Simulation summary

Ba3SbClBr2 [P4/mmm] by TM → average volume per atom 42.6 Å³/atom
tetragonal Zr4MoGe3 [I4/mcm] by PET-OMat-S (machine-learned potential) → average volume per atom 18.6 Å³/atom
ScHfN [P3m1] by PBEsol → average volume per atom 15.4 Å³/atom
1T-PtS2 by rVV10 → average volume per atom 19.1 Å³/atom; vs experiment: volume 18.26 Å³/atom (diffraction)
monoclinic YScTaNbO8 [P2] by MACE-MPA-0 (machine-learned potential) → average volume per atom 12.6 Å³/atom
Pd5Se4 [P21/c] by PET-OMAD-S (machine-learned potential) → average volume per atom 18.2 Å³/atom
SrAl2S4 [Cccm] by OFR2 → average volume per atom 23.0 Å³/atom
orthorhombic Sc6Zn4CdSi [Cmmm] by r2SCAN → average volume per atom 18.8 Å³/atom
monoclinic Ti4V2PdAu [Pm] by PBEsol → average volume per atom 15.0 Å³/atom
orthorhombic PtCo4Ni3 [Pmm2] by SevenNet-0 (machine-learned potential) → average volume per atom 11.6 Å³/atom
monoclinic TeS2 [C2] by PET-OMAD-S+D3(BJ) (machine-learned potential) (remark: doubtful: this method may have relaxed the cell to another structure than the given one) → average volume per atom 22.2 Å³/atom
tetragonal WPtCu [P4/nmm] by r2SCAN → average volume per atom 14.2 Å³/atom
hexagonal Co12HfTiSi8 [P-6m2] by PET-OMat-S (machine-learned potential) → average volume per atom 11.8 Å³/atom
monoclinic Sr2Pd3AuSnGe3 [Cm] by r2SCAN → average volume per atom 21.0 Å³/atom
tetragonal Ti2NbC2N [I4mm] by PBEsol → average volume per atom 10.1 Å³/atom
orthorhombic BaZnCl4 [Pbcn] by HSE06 → average volume per atom 29.2 Å³/atom; vs experiment: volume 28.37 Å³/atom (diffraction)
monoclinic Ti4Zn2AlGa5 [Cm] by HSE06 → average volume per atom 15.3 Å³/atom
monoclinic Ti2TaMoAl8 [Pm] by GAM → average volume per atom 15.3 Å³/atom
CaPd2PAs [I4mm] by PBEsol → average volume per atom 17.4 Å³/atom
trigonal InSbSSe2 [P3m1] by rVV10 → average volume per atom 26.5 Å³/atom
monoclinic MgCd2STe2 [Cm] by PET-MAD-S 1.6 (machine-learned potential) → average volume per atom 30.9 Å³/atom
PtPdNi2 [R-3m] by r2SCAN → average volume per atom 13.2 Å³/atom
monoclinic Y6P2SbAs3 [Cm] by PET-OMAD-S (machine-learned potential) → average volume per atom 23.9 Å³/atom
monoclinic Hg6Zn3Cd3Se4Te8 [C2] by PBEsol → average volume per atom 30.7 Å³/atom
tetragonal Hf2FePdSb2 [I-42d] by PET-OMat-S (machine-learned potential) → average volume per atom 20.0 Å³/atom
SrPtCuAs2 [P4/nmm] by r2SCAN → average volume per atom 19.5 Å³/atom
triclinic Mg2Pb2Se3Te [P1] by HSE06 → average volume per atom 26.9 Å³/atom
rhombohedral Nb2CrMo3 [R-3m] by OFR2 → average volume per atom 16.0 Å³/atom
monoclinic SrMg5S6 [C2/m] by PBEsol → average volume per atom 18.9 Å³/atom
hexagonal La3Pt2In3 [P-62m] by PBEsol → average volume per atom 25.5 Å³/atom
B2AsP [P-4m2] by HSE06 → average volume per atom 12.5 Å³/atom
monoclinic Pt7Cu5 [C2/m] by r2SCAN → average volume per atom 13.9 Å³/atom